DFT results

Crystal  Space group  Case  experiment  Method  Remark  Result
Li6CoO4  P42/nmc  -  -  LDA (VWN)  -  largest atomic spin magnetic moment 2.353 μB
Ba2VPtO6  Fm-3m  -  -  r2SCAN  -  largest atomic spin magnetic moment 0.420 μB
Li4V2Ga  Pbam  -  -  PBE  -  largest atomic spin magnetic moment 2.150 μB
Mn2TaNbO7  Cmc21  -  -  PBE+U  -  largest atomic spin magnetic moment 4.650 μB
nickel(II) tungstate  Cmmm  magnetic moments reversed on every other (110) plane  NiWO4 (P2/c): ordered moment 2.25 μB (for Ni, by neutron diffraction, on a single crystal)  rev-vdW-DF2  -  largest atomic spin magnetic moment 1.248 μB; energy with respect to the ferromagnetically initialized state -34.20 meV per Ni atom
Ca3Mn2InO8  Pmm2  -  -  PBE+U  -  largest atomic spin magnetic moment 3.500 μB
MnBiSbTe4  -  atomically thin sheet, +3.6% equibiaxial in-plane strain  -  PBE  -  largest atomic spin magnetic moment 4.123 μB; elastic strain energy 15.96 meV per atom; average in-plane stress (tensile positive) 3.002 N/m
BaCdNi4O8  Imm2  -  -  r2SCAN  -  largest atomic spin magnetic moment 1.730 μB
vanadium disulfide  -  atomically thin sheet  -  LDA  -  largest atomic spin magnetic moment 0.186 μB
MnFeP2Se6  -  atomically thin sheet  -  PBEsol  -  largest atomic spin magnetic moment 3.902 μB
K5NiAs2  P63/mmc  -  -  PBE  -  largest atomic spin magnetic moment 0.630 μB
Ca3MnVO6  R-3c  -  -  r2SCAN  -  largest atomic spin magnetic moment 4.400 μB
gadolinium cuprate  I4/mmm  -1.5% axial strain in the [001] direction  -  PBE  -  largest atomic spin magnetic moment 6.767 μB; elastic strain energy 2.176 meV per atom; σ_uniaxial (tensile > 0) -3.266 GPa
Mn2PCl  Cm  -  -  HSE06  -  largest atomic spin magnetic moment 3.817 μB
ilmenite-type MnNiO3  -  -  ordered moment 2.2 μB (for Mn, neutron diffraction)  HSE06  -  largest atomic spin magnetic moment 2.601 μB
Gd2Pd2Bi  P4/mbm  -  -  PBE+U  -  largest atomic spin magnetic moment 6.960 μB
MgAgCoF6  P-31c  -  -  r2SCAN  -  largest atomic spin magnetic moment 3.180 μB
Na4RuIrO6  C2  -  -  r2SCAN+rVV10  -  largest atomic spin magnetic moment 1.674 μB
Na2V3O8  P4bm  -  -  r2SCAN  -  largest atomic spin magnetic moment 0.940 μB
EuTiO3  Pm-3m  at 12 GPa  -  SCAN  -  largest atomic spin magnetic moment 6.539 μB
SrNb2V2O11  R-3m  -  -  PBE+U  -  largest atomic spin magnetic moment 0.000 μB
AlTiO3  P3m1  -  -  LDA  -  largest atomic spin magnetic moment 0.696 μB
GdAuIn  P-62m  -  -  r2SCAN  -  largest atomic spin magnetic moment 6.839 μB
normal spinel cobalt gallate  -  -  -  PBE  -  largest atomic spin magnetic moment 2.538 μB
GdAg3Si2  P6/mmm  -  -  PBEsol  -  largest atomic spin magnetic moment 6.868 μB
Ta3Mn2C  P4132  -  -  PBE  -  largest atomic spin magnetic moment 2.460 μB
Ti2V2Ru3Co5  P63/mmc  -  -  PBE  -  largest atomic spin magnetic moment 1.120 μB
TaNbCo4  F-43m  spins ferromagnetic  -  PBEsol  doubtful  largest atomic spin magnetic moment 0.140 μB
TaW2ReSe8  Pmm2  -0.8% axial strain in the [001] direction  -  PBE  doubtful  largest atomic spin magnetic moment 0.000 μB
CdNiCl4  -  atomically thin sheet  -  r2SCAN+rVV10  -  largest atomic spin magnetic moment 1.614 μB
Bi2FeScO6  R3  -  -  r2SCAN  -  largest atomic spin magnetic moment 4.092 μB
Li4SbFe3O8  C2/m  -  -  r2SCAN  -  largest atomic spin magnetic moment 3.910 μB